Computed values

With GGA-PBEsol, we obtain for ScGaN2 (R-3m) a density of 5.769 g/cm³ and a mean distance to the nearest neighbour of 2.162 Å.
Calculations on HgAlGaSe4 (I-4) with GGA-PBEsol yield a density of 5.745 g/cm³, a mean distance to the nearest neighbour of 2.445 Å, a lattice constant a of 5.716 Å, a lattice constant c of 10.85 Å and a mean distance from the Hg site to its 4 nearest neighbours of 2.648 Å.
Calculations on cubic SrVO3 (Pm-3m) with GGA-PBE yield a density of 5.385 g/cm³, a mean distance to the nearest neighbour of 2.090 Å, a lattice constant a of 3.860 Å and a mean distance from the V site to its 6 nearest neighbours of 1.930 Å. Measurements on it find a = 3.84 Å (diffraction).
With GGA-PBEsol, we obtain for PdCuSn8 (C222) a density of 7.938 g/cm³, a mean distance to the nearest neighbour of 2.763 Å, a lattice constant a of 6.365 Å, a lattice constant b of 11.55 Å, a lattice constant c of 6.373 Å and a mean distance from the Pd site to its 8 nearest neighbours of 2.788 Å.
With GGA-PBEsol, we obtain for PbCdSSe (R3m) a density of 7.487 g/cm³, a mean distance to the nearest neighbour of 2.815 Å, a lattice constant a of 4.075 Å, a lattice constant c of 19.92 Å and a mean distance from the Cd site to its 6 nearest neighbours of 2.784 Å.
With GGA-PBE, we obtain for Sn2CGe (Pmm2) a density of 5.903 g/cm³, a mean distance to the nearest neighbour of 2.258 Å, a lattice constant a of 3.246 Å, a lattice constant b of 4.313 Å, a lattice constant c of 6.472 Å and a mean distance from the Sn site to its first shell of neighbours of 2.751 Å.
Calculations on hcp Ca with GGA-PBEsol yield a density of 1.632 g/cm³, a mean distance to the nearest neighbour of 3.846 Å, a lattice constant a of 3.846 Å, a lattice constant c of 6.367 Å and a shortest distance from Ca to another atom of 3.846 Å. As measured, it has a = 3.97, c = 6.5 Å (β, hcp (A3)). As measured, Ca (α fcc, Fm-3m) has a density of 1550 kg/m³, or 1.55 g/cm³ (298 K).
Calculations on ZrSiO4 (Pmmm) with GGA-PBE yield a density of 4.689 g/cm³, a mean distance to the nearest neighbour of 1.912 Å, a lattice constant a of 2.992 Å, a lattice constant b of 6.519 Å, a lattice constant c of 6.658 Å and a mean distance from the Zr site to its 6 nearest neighbours of 2.050 Å. Measurements on ZrSiO4 (phase not stated) find a density of 4.7 g/cm³.
Calculations on Hf4S3Se3Te2 (Pm) with PBE+D3(BJ) yield a density of 7.245 g/cm³, a mean distance to the nearest neighbour of 2.611 Å, a lattice constant a of 6.260 Å, a lattice constant b of 3.698 Å, a lattice constant c of 12.90 Å and a β of the conventional cell of 90.04 °.
With GGA-PBEsol, we obtain for rocksalt ScN (Fm-3m) a density of 4.377 g/cm³, a mean distance to the nearest neighbour of 2.236 Å, a lattice constant a of 4.473 Å and a mean distance from the N site to its 6 nearest neighbours of 2.236 Å. Experiment gives it a density of 4.21 g/cm³ (B1) and a = 4.505 Å (NaCl type).
With GGA-PBEsol, we obtain for Zr7Co6 (R-3m) a density of 8.102 g/cm³, a mean distance to the nearest neighbour of 2.626 Å, a lattice constant a of 5.182 Å, a lattice constant c of 26.23 Å and a mean distance from the Zr site to its first shell of neighbours of 2.934 Å.
With GGA-PBEsol, we obtain for Sr2TiPbO6 (P4/mmm) a density of 6.508 g/cm³, a mean distance to the nearest neighbour of 2.138 Å, a lattice constant a of 4.072 Å, a lattice constant c of 8.100 Å and a mean distance from the Pb site to its 6 nearest neighbours of 2.078 Å.
With GGA-PBEsol, we obtain for Sc4YN5 (R-3m) a density of 4.787 g/cm³, a mean distance to the nearest neighbour of 2.264 Å, a lattice constant a of 3.215 Å, a lattice constant c of 39.38 Å and a mean distance from the Y site to its 6 nearest neighbours of 2.355 Å.
Calculations on KLaZr2O6 (P4/mmm) with GGA-PBE yield a density of 5.280 g/cm³, a mean distance to the nearest neighbour of 2.239 Å, a lattice constant a of 4.140 Å, a lattice constant c of 8.375 Å and a mean distance from the Zr site to its 6 nearest neighbours of 2.093 Å.
With GGA-PBEsol, we obtain for Pt2Co2SiSn3 (Pm) a density of 10.90 g/cm³, a mean distance to the nearest neighbour of 2.490 Å, a lattice constant a of 5.312 Å, a lattice constant b of 3.844 Å, a lattice constant c of 6.658 Å and a β of the conventional cell of 90.02 °.
Calculations on MnGa2O4 (Fd-3m) with GGA-PBEsol yield a density of 5.740 g/cm³, a mean distance to the nearest neighbour of 2.004 Å, a lattice constant a of 8.425 Å and a mean distance from the Ga site to its 6 nearest neighbours of 2.003 Å. In experiments on it, a = 8.451 Å (powder diffraction).
Calculations on ZrMoN2 (P3m1) with GGA-PBEsol yield a density of 8.229 g/cm³, a mean distance to the nearest neighbour of 2.207 Å, a lattice constant a of 2.949 Å, a lattice constant c of 17.30 Å and a mean distance from the Zr site to its 6 nearest neighbours of 2.281 Å.
Calculations on Na2LiOs2O6 (R-3) with GGA-PBE yield a density of 7.107 g/cm³, a mean distance to the nearest neighbour of 2.070 Å, a lattice constant a of 4.967 Å, a lattice constant c of 17.36 Å and a mean distance from the Na site to its 11 nearest neighbours of 2.619 Å.
Calculations on CaLaGaO4 (I4mm) with GGA-PBE yield a density of 5.682 g/cm³, a mean distance to the nearest neighbour of 2.089 Å, a lattice constant a of 3.837 Å, a lattice constant c of 12.41 Å and a mean distance from the Ga site to its 6 nearest neighbours of 1.996 Å.
With GGA-PBEsol, we obtain for FeZnO2 (P-6m2) (remark: not the ground state) a density of 5.583 g/cm³, a mean distance to the nearest neighbour of 1.981 Å, a lattice constant a of 3.430 Å, a lattice constant c of 4.472 Å and a mean distance from the Fe site to its 5 nearest neighbours of 2.083 Å.
Calculations on Ge3C (Cm) with GGA-PBEsol yield a density of 5.606 g/cm³, a mean distance to the nearest neighbour of 2.108 Å, a lattice constant a of 16.07 Å, a lattice constant b of 3.562 Å, a lattice constant c of 7.330 Å and a β of the conventional cell of 103.1 °.
Calculations on Nb2RuCo (P4/mmm) with GGA-PBEsol (remark: not the ground state) yield a density of 9.720 g/cm³, a mean distance to the nearest neighbour of 2.663 Å, a lattice constant a of 3.011 Å and a mean distance from the Nb site to its 14 nearest neighbours of 2.858 Å.
Calculations on Li6S2HBr (C2) with GGA-PBEsol yield a density of 1.816 g/cm³, a mean distance to the nearest neighbour of 2.147 Å, a lattice constant a of 6.616 Å, a lattice constant c of 8.916 Å, a β of the conventional cell of 98.05 ° and a mean distance from the Br site to its 10 nearest neighbours of 3.098 Å.
With rev-vdW-DF2, we obtain for SnTi2CGe2 (P3m1) a density of 5.421 g/cm³, a mean distance to the nearest neighbour of 2.327 Å, a lattice constant a of 3.137 Å, a lattice constant c of 13.36 Å and a mean distance from the Ti site to its first shell of neighbours of 2.391 Å.